HSE06 gives MnP-type nickel germanide (-2% biaxial strain in the (001) plane) (remark: without LO-TO splitting) a highest zone-center phonon frequency of 289 cm-1. PBEsol+DMFT predicts that AlOsMoLi (space group F-43m, no. 216) (+1.2% biaxial strain in the (001) plane) has a largest lasting moment of a d shell in the paramagnet of 0.042 μB, a largest instantaneous moment of a d shell of 1.748 μB and a mass enhancement of the quasiparticles of 1.061. SCAN+rVV10 predicts that ordered BiSBr0.5I0.25Cl0.25 (space group Fmm2, no. 42) (remark: doubtful: the cell and its end members may not have kept one structure) has an energy of mixing from Bi2S2BrI and Bi2S2BrCl in the Pmm2 structure of 5.779 meV/atom. HSE06 gives Au2LaGe2 (space group I4/mmm, no. 139) a density of states within about 0.2 eV of the Fermi level of 0.207 states/eV per atom. SCAN+rVV10 gives CdSr2B2O6 (space group C2/m, no. 12) (remark: doubtful) a hole mass (harmonic mean over directions) of 1.612 m_e. PBEsol predicts that BeLiAs (space group P63/mmc, no. 194) has a volume of 15.1 Å³/atom. Measurements on BeLiAs (P4/nmm) find a volume of 14.57 Å³/atom (diffraction). PBEsol gives PtNb5 (space group Cmmm, no. 65) a density of states within about 0.2 eV of the Fermi level of 0.786 states/eV per atom, a shear modulus (Hill average) of 75.98 GPa, a Young's modulus (Hill average) of 203.1 GPa, a Poisson's ratio (Hill average) of 0.337, a longitudinal speed of sound in a polycrystal of 5.356 km/s and a transverse speed of sound in a polycrystal of 2.659 km/s. r2SCAN predicts that Zn3Hg2MgS6 (space group P3m1, no. 156) (at 1 GPa) (remark: without LO-TO splitting) has a highest zone-center phonon frequency of 396 cm-1. r2SCAN gives ordered Mg0.25Cd0.75Se0.25Te0.75 (space group P3m1, no. 156) (-0.75% uniaxial strain along [11-20]) (remark: without LO-TO splitting) a highest zone-center phonon frequency of 265 cm-1. MACE-MPA-0 (machine-learned potential) predicts that KCl2 (space group I4/mmm, no. 139) has a lowest optical phonon at the zone centre (negative if imaginary) of 45.28 cm⁻¹. r2SCAN gives InAuLaCa (space group F-43m, no. 216) a phonon-limited resistivity at 300 K of 53.1 μΩ cm. LDA gives LaPt2In2B (space group P4/mmm) a density of states within about 0.2 eV of the Fermi level of 0.640 states/eV per atom. PBEsol predicts that ordered Mo0.5W0.5TiSi2 (space group Pmm2, no. 25) has a volume of 14.6 Å³/atom. r2SCAN gives LuSbO4 (space group C2/c, no. 15) (remark: doubtful: two programs disagree under PBEsol) a hole mass (harmonic mean over directions) of 3.303 m_e. N12 gives ordered Cs0.5Rb0.5ScO2 (space group P-6m2, no. 187) a calculated smallest direct gap of 3.206 eV. PET-OMAD-S (machine-learned potential) predicts that ordered InP0.5As0.25Sb0.25 (space group P3m1, no. 156) (-2% biaxial strain in the (0001) plane) has an energy relative to the unstrained cell of 7.472 meV/atom and a mean in-plane stress, positive in tension of -2.191 GPa.